Simulation summary

Within r2SCAN+D3(BJ)-ATM, S substituting for Br in Cs2OsCl5Br [I4mm] (1 in 4) is found to have a substitution energy of 0.86 eV.

Experimentally, undoped O8Sr3V2 (R-3m) has a band gap of 3.45 eV (powder, 295 K, UV-visible diffuse reflectance). Within HISS, substitutional Ta on the vanadium site in palmierite-type O$_{8}$Sr$_{3}$V$_{2}$ (1 of 4 replaced) is found to have a computed widest gap near the Fermi level of 6.035 eV and a computed gap between filled and empty levels of 6.035 eV.

Within r2SCAN, BGaP$_{2}$ [P3m1, #156] is found to have a lattice constant a of 3.508 Å and a lattice constant c of 11.84 Å.

Within PBEsol+DMFT, the (101) surface of NdCo2P2 [I4/mmm] (7.1 Å film) is found to have a largest lasting moment of a d shell in the paramagnet of 0.122 μB, a largest instantaneous moment of a d shell of 1.377 μB and a mass enhancement of the quasiparticles of 1.216.

Within r2SCAN, C$_{2}$SbSc$_{4}$Te (11$\bar{2}$0) [P$\bar{6}$m2, #187] (3.4 Å thick film) is found to have a mean distance to the nearest neighbour of 2.310 Å, a distance between the film's outermost nuclei of 3.167 Å and a shortest distance between two atoms of 2.083 Å.

Within r2SCAN, neutral antisite Na on the Ba sublattice in Ba$_{3}$NaO$_{6}$Sb [R$\bar{3}$c, #167] (44-atom supercell) is found to have a computed widest gap near the Fermi level of 3.611 eV and a computed gap between filled and empty levels of 0.000 eV.

Within HSE12, a neutral W vacancy in WRu4Al3 [I4/mmm] (32-atom cell) is found to have a density of states within about 0.4 eV of the Fermi level of 0.404 states/eV per atom.

Within MN15, substitutional Cr on the Si site in orthorhombic Ba$_{2}$O$_{4}$Si [Pnma, #62] (1 of 4 replaced) is found to have a computed widest gap near the Fermi level of 5.256 eV, a computed gap between filled and empty levels of 5.256 eV, a net spin moment of the cell of 2 μB and a largest spin moment on one atom of 1.898 μB.

Sb substituting for As (site 5 of 6) in Ga5BAs6 [P1] (1 in 24) was studied in r2SCAN, where its substitution energy equals 0.04 eV.

Experiment gives Fe3SnC (Pm-3m) a = 3.85 Å (fcc ordered ternary carbide, X-ray diffraction). the iron tin carbide Fe$_{3}$SnC [Pm$\bar{3}$m, #221] was studied in r2SCAN, where its lattice constant a equals 3.794 Å.

Within r2SCAN+D3(BJ), a nanosheet of S$_{5}$Se$_{5}$Sn$_{3}$Zr$_{2}$ [Cm, #8] (1 ML) is found to have an electron affinity of 5.85 eV.

As measured, undoped Li3O4Ta (C2/c) has a smallest direct gap of 4.85 eV (diffuse reflectance). Substitutional Pd on the Li site (site 1 of 3) in β-Li$_{3}$O$_{4}$Ta (1 of 12 replaced) was studied in HISS, where its computed widest gap near the Fermi level equals 4.035 eV, its computed gap between filled and empty levels equals 4.035 eV, its net spin moment of the cell equals 1 μB and its largest spin moment on one atom equals 0.801 μB.

Substitutional Se on the N site (site 2 of 3) in hafnium zirconium nitride Hf$_{3}$Zr$_{4}$N$_{7}$ [R3, #146] (1 of 14 replaced) was studied in r2SCAN, where its lattice constant a equals 8.666 Å, its lattice constant c equals 8.032 Å, its mean distance from the doped site to its 6 nearest neighbours equals 2.549 Å and its change in volume per atom equals 4.825 %.

Within r2SCAN, a (100) slab of IrRhCo$_{2}$ intermetallic [I$\bar{4}$m2, #119] (3.6 Å thick film) is found to have a work function of 4.76 eV.

the magnesium cobalt nickel carbide MgCoNi$_{2}$C [P4/mmm, #123] was studied in BEEF-vdW, where its density of states within about 0.4 eV of the Fermi level equals 0.631 states/eV per atom.

A neutral Cr-on-As antisite in CrCo5As [P4/mmm] (28-atom cell, from the pure elements) was studied in MS0 (remark: doubtful: it includes the strain energy of another functional's geometry), where its formation energy equals 1.57 eV.

Within PBEsol, ordered Ga$_{0.6}$Al$_{0.4}$P$_{0.2}$As$_{0.8}$ [Cm, #8] is found to have a computed band gap of 1.16 eV.

Substitutional Ni on the Cu site in BaCuSn intermetallic [P6$_{3}$/mmc, #194] (1 of 8 replaced) was studied in PBEsol, where its density of states within about 0.4 eV of the Fermi level equals 0.758 states/eV per atom.

Within r2SCAN, a thin film exposing the (0001) face of Fe (thickness ≈ 8 Å, Ni substituted for the outermost Fe) is found to have a work function of 4.82 eV.

Within r2SCAN, substitutional Ag on the Zn site in Sc$_{4}$ZrZn intermetallic [P4/mmm, #123] (1 of 4 replaced) is found to have a substitution energy of 0.47 eV.

the strontium tin telluride SrSn$_{2}$Te$_{3}$ [Immm, #71] was studied in r2SCAN, where its formation energy equals -0.82 eV per atom.

Cd4HgSeTe4 [Imm2] was studied in PET-MAD-S 1.6+D3(BJ) (machine-learned potential), where its shear modulus (Hill average) equals 11.64 GPa, its Young's modulus (Hill average) equals 31.92 GPa, its Poisson's ratio (Hill average) equals 0.371, its longitudinal speed of sound in a polycrystal equals 3.036 km/s, its transverse speed of sound in a polycrystal equals 1.373 km/s and its elastic Debye temperature equals 143.2 K.

Within v2-sregTM, Sr$_{2}$Pd$_{5}$AuGa$_{2}$ intermetallic [P4mm, #99] is found to have a density of states within about 0.4 eV of the Fermi level of 0.362 states/eV per atom.

Experimentally, SrZrO3 (Pnma) has a formation enthalpy of -1778.2 kJ/mol (298 K). the strontium zirconium oxide SrZrO$_{3}$ [C2/c, #15] was studied in MS-B86bl (remark: doubtful: it includes the strain energy of another functional's geometry), where its formation energy equals -3.13 eV per atom.